First-principles data

When Al2GaScN4 (#6) (Pm configuration, 46% heteroatomic pairs) is calculated with r²SCAN, the cell volume per atom is 11.6 Å3/atom.

When Li2ScInS4 (P2221) is calculated with MACE-MPA-0 (machine-learned potential), the cell volume per atom is 23.5 Å3/atom.

We ran GGA-PBEsol on Mg2Ni2Si3 (C2/m) and found that its cell volume per atom is 13.9 Å3/atom.

We ran PET-MAD-S 1.6+D3(BJ) (machine-learned potential) on TiSe5 (#63) ((010) biaxial strain, ε = +1.2%) and found that its cell volume per atom is 24.7 Å3/atom.

In the lab, Co3W (P63/mmc) shows a volume of 11.69 Å³/atom (diffraction). When Co3W (#223) is calculated with HSE, the cell volume per atom is 12.0 Å3/atom.

We ran GGA-PBEsol on HfCuGa2 (Cmcm) and found that its cell volume per atom is 15.4 Å3/atom.

We ran MACE-MPA-0 (machine-learned potential) on In4IrSc5 (#123) ((001) biaxial strain, ε = -0.5%) and found that its cell volume per atom is 21.4 Å3/atom.

We ran r2SCAN+D3(BJ) on ZrSnPtS6 (P3m1) (-0.5% biaxial strain in the (0001) plane) and found that its cell volume per atom is 21.2 Å3/atom.

When InGa3AsSb3 (Amm2) is calculated with GGA-PBEsol (remark: doubtful: two programs disagree under PBEsol), the cell volume per atom is 28.5 Å3/atom.

We ran GAM on GaIn2Zr3 (#123) and found that its cell volume per atom is 21.2 Å3/atom.

When AlNiCo2 (#225) (-0.8% [111] uniaxial strain) is calculated with BEEF-vdW, the cell volume per atom is 11.4 Å3/atom.

When C7H5BrS2 (#4) is calculated with rVV10, the cell volume per atom is 13.2 Å3/atom.